{"compound": "calcium titanium oxide Ca3Ti2O7", "space_group": "Cmc2_1", "method": "r²SCAN+rVV10", "volume [Å³ per atom]": 12}
{"compound": "BaBiPo2Te", "space_group": "P4/nmm", "method": "r²SCAN+rVV10", "volume [Å³ per atom]": 38}
{"compound": "Na2TiGeO5", "space_group": "Ima2", "method": "r2SCAN", "volume [Å³ per atom]": 12, "lab value": "Na2TiGeO5 (P4/nmm): volume = 13.74 Å³/atom (diffraction)"}
{"compound": "ScBe intermetallic", "space_group": "Cmcm", "method": "r2SCAN", "volume [Å³ per atom]": 17}
{"compound": "L12 TiZn3", "space_group": "Pm-3m", "method": "r2SCAN", "volume [Å³ per atom]": 15, "lab value": "volume = 15.20 Å³/atom (diffraction)"}
{"compound": "gold aluminum sulfide AuAlS2", "space_group": "I-42d", "method": "vdW-DF-cx", "volume [Å³ per atom]": 21}
{"compound": "rubidium tantalum niobium oxide Rb2TaNbO6", "space_group": "C2/m", "method": "r2SCAN", "volume [Å³ per atom]": 17}
{"compound": "CaZnPF", "space_group": "P4/nmm", "method": "HSE06", "volume [Å³ per atom]": 17}